First-principles data

1. C2Ge8SiSn (space group Cm), (010) in-plane biaxial strain of -1.6%: DFT (PBEsol) lattice constant a 19.57 Å, lattice constant b 3.833 Å, lattice constant c 6.474 Å, density 5.447 g/cm³, mean distance to the nearest neighbour 2.192 Å, shortest distance from Si to its first shell of neighbours 1.877 Å
2. LiMnSeTe (space group Cm): DFT (PBEsol) lattice constant a 7.765 Å, lattice constant b 3.308 Å, lattice constant c 8.127 Å, density 4.630 g/cm³, mean distance to the nearest neighbour 2.506 Å, β of the conventional cell 112.7 °
3. S8Sn2TiZr (space group C2/m), (001) in-plane biaxial strain of -3.6%: r2SCAN meta-GGA lattice constant a 12.05 Å, lattice constant b 7.071 Å, lattice constant c 7.179 Å, density 4.044 g/cm³, mean distance to the nearest neighbour 2.478 Å, shortest distance from Sn to its first shell of neighbours 2.506 Å
4. GeSiCSn (space group Cm), +0.5% uniaxial strain along [001]: DFT (PBE) lattice constant a 13.56 Å, lattice constant b 3.150 Å, lattice constant c 7.274 Å, density 5.089 g/cm³, mean distance to the nearest neighbour 2.108 Å, shortest distance from Si to its first shell of neighbours 1.815 Å
5. BiCuF4 (space group R-3m), 7.5 GPa: r2SCAN meta-GGA lattice constant a 3.998 Å, lattice constant c 16.78 Å, density 7.474 g/cm³, mean distance to the nearest neighbour 2.208 Å, shortest distance from Cu to its first shell of neighbours 2.205 Å, longest distance from Cu to its first shell of neighbours 2.382 Å
6. Pr11Ni4In9 (space group Cmmm): DFT (PBE) lattice constant a 14.96 Å, lattice constant b 22.43 Å, lattice constant c 3.794 Å [measured: a = 14.791 Å (polycrystal, powder X-ray diffraction, on the paper's own axes)]
7. fluorite CdF2 (space group Fm-3m): DFT (PBE) lattice constant a 5.489 Å, density 6.042 g/cm³, mean distance to the nearest neighbour 2.377 Å [measured: a = 5.388 Å (cubic), density = 6.382 g/cm³ (293 K, given as specific gravity)]
8. C3Ge3Si4Sn2 (space group Cm), (010) in-plane biaxial strain of -2.4%: r2SCAN meta-GGA lattice constant a 18.64 Å, lattice constant b 3.618 Å, lattice constant c 5.876 Å, density 5.060 g/cm³, mean distance to the nearest neighbour 2.066 Å, shortest distance from C to its first shell of neighbours 1.871 Å
9. AsBa4Bi (space group Cmcm), (100) in-plane biaxial strain of +2.25%: DFT (PBE) lattice constant a 7.293 Å, lattice constant b 19.04 Å, lattice constant c 7.592 Å, density 5.250 g/cm³, mean distance to the nearest neighbour 3.551 Å, shortest distance from Ba to its first shell of neighbours 3.492 Å
10. tetragonal tungsten trioxide (space group P4/nmm): DFT (PBE) lattice constant a 5.346 Å, lattice constant c 4.005 Å, density 6.728 g/cm³, mean distance to the nearest neighbour 1.830 Å [measured: a = 5.25, c = 3.915 Å (tetragonal, above 700 °C); WO3 (P21/c): density = 7.16 g/cm³]
11. Al9BaFe2 (space group P6/mmm), (0001) in-plane biaxial strain of -0.5%: DFT (PBE) lattice constant a 7.964 Å, lattice constant c 3.955 Å, density 3.759 g/cm³, mean distance to the nearest neighbour 2.533 Å, shortest distance from Fe to its first shell of neighbours 2.299 Å, longest distance from Fe to its first shell of neighbours 2.553 Å [measured: unstrained Al9BaFe2 (P6/mmm): density = 3.64 g/cm³ (single crystal, measured density); unstrained Al9BaFe2 (P6/mmm): a = 8.013, c = 3.934 Å (single crystal, 295 K, single-crystal XRD)]
12. Zn6SeS2Te3 (space group P31m): DFT (PBE) lattice constant a 7.168 Å, lattice constant c 6.796 Å, density 5.042 g/cm³, mean distance to the nearest neighbour 2.460 Å